Calculated properties

According to PBEsol, trigonal ScGeIO6 in P312 has a lowest optical phonon at the zone centre (negative if imaginary) of -35.12 cm⁻¹.
At the r²SCAN level, cubic Ti3ZrO in Pm-3m shows a volume of 15.3 Å³/atom.
According to LDA, tetragonal MnPtNi2 in P4/mmm (on the lattice of MnPtPd2) has a computed band gap of 0.00 eV.
At the r2SCAN+rVV10 level, trigonal Mo4SeTe7 in P3m1 (-2.4% biaxial strain in the (0001) plane) (remark: doubtful: two programs disagree under rev-vdW-DF2) shows a hole mass (harmonic mean over directions) of 1.070 m_e.
According to TM, W3MoCu2Al10 in P4/mmm (-1% biaxial strain in the (001) plane) has a computed band gap of 0.00 eV.
At the r²SCAN level, tetragonal La2Ir3GaSi4 in P-4m2 (at 1.5 GPa) shows a lattice constant a of 4.222 Å, a lattice constant c of 9.999 Å, a density of 9.655 g/cm³, a mean distance to the nearest neighbour of 2.590 Å, a shortest distance from La to its first shell of neighbours of 3.198 Å and a longest distance from La to its first shell of neighbours of 3.306 Å.
According to HSE06+D3, monoclinic C5FeO5 in C2/c (-2% biaxial strain in the (001) plane) has a mean electron mass of 3.59 m_e.
At the rVV10 level, TaNb3Fe8 in R3m (no spin) shows a density of states within about 0.4 eV of the Fermi level of 1.642 states/eV per atom and an energy relative to the ferromagnetic start of 60.79 meV per Fe atom.
At the HSE06 level, tetragonal FeCu12In3 in P4/mmm (+3% uniaxial strain along [100]) shows a computed band gap of 0.00 eV.
According to LDA, α-elemental chromium (-0.5% biaxial strain in the (001) plane) has a volume of 10.8 Å³/atom. Experiment gives unstrained Cr (Im-3m) a volume of 11.99 Å³/atom (diffraction).
According to vdW-DF2, LaPdCuLi in R3m (+2.4% shear strain between [11-20] and [1-100]) has a density of states within about 0.2 eV of the Fermi level of 0.494 states/eV per atom and a mean Fermi velocity of 4.295 10⁵ m/s.
According to WC, cubic K2PdH6 in Fm-3m has a bulk modulus of 16 GPa.
At the rVV10 level, Y2SeO5 in Aem2 shows a hole mass (harmonic mean over directions) of 1.958 m_e.
At the HSE06 level, cubic Ba2PbTiO6 in Fm-3m (+2% biaxial strain in the (001) plane) shows a computed band gap of 2.64 eV.
At the optB88-vdW level, hexagonal Mn3GeSn2 in P6/mmm (no spin) (remark: doubtful: it includes the strain energy of another functional's geometry) shows an energy relative to the ferromagnetic start of 300.8 meV per Mn atom.
At the PET-OMat-S+D3(BJ) (machine-learned potential) level, trigonal Hf2SSe3 in P3m1 (-1% biaxial strain in the (0001) plane) shows a volume of 23.2 Å³/atom.
At the rev-vdW-DF2 level, rhombohedral CrSiS3 in R-3 (remark: not the ground state) shows a net moment of 0.60 μB/atom.
According to LDA, orthorhombic carbon bisulfide in Pnma has a volume of 22.1 Å³/atom.
At the PBEsol level, La2YMn4Sn4 in Immm (at 6 GPa) (remark: not the ground state) shows a volume of 20.4 Å³/atom.
According to HSE12s, orthorhombic elemental chlorine in Pbca (at 8 GPa) has a computed smallest direct gap of 3.534 eV and a hole mass (harmonic mean over directions) of 1.642 m_e.
At the r²SCAN level, hexagonal niobium monotelluride in P63/mmc (+1% biaxial strain in the (11-20) plane) shows a density of states within about 0.2 eV of the Fermi level of 0.463 states/eV per atom, a mean Fermi velocity of 3.915 10⁵ m/s, an energy relative to the unstrained cell of 2.641 meV/atom and a mean in-plane stress, positive in tension of 1.838 GPa.
At the HSEsol level, rhombohedral Sc4PtNi2Sn in R-3m shows a density of states within about 0.2 eV of the Fermi level of 0.493 states/eV per atom.
According to rVV10, monoclinic C4H7BrINS2 in Cc (at 12 GPa) has a lowest optical phonon at the zone centre (negative if imaginary) of 56.04 cm⁻¹.
At the r²SCAN level, orthorhombic calcium metaborate in Cccm shows a volume of 9.7 Å³/atom. In experiments on CaB2O4 (Pccn), the volume is 10.35 Å³/atom (diffraction).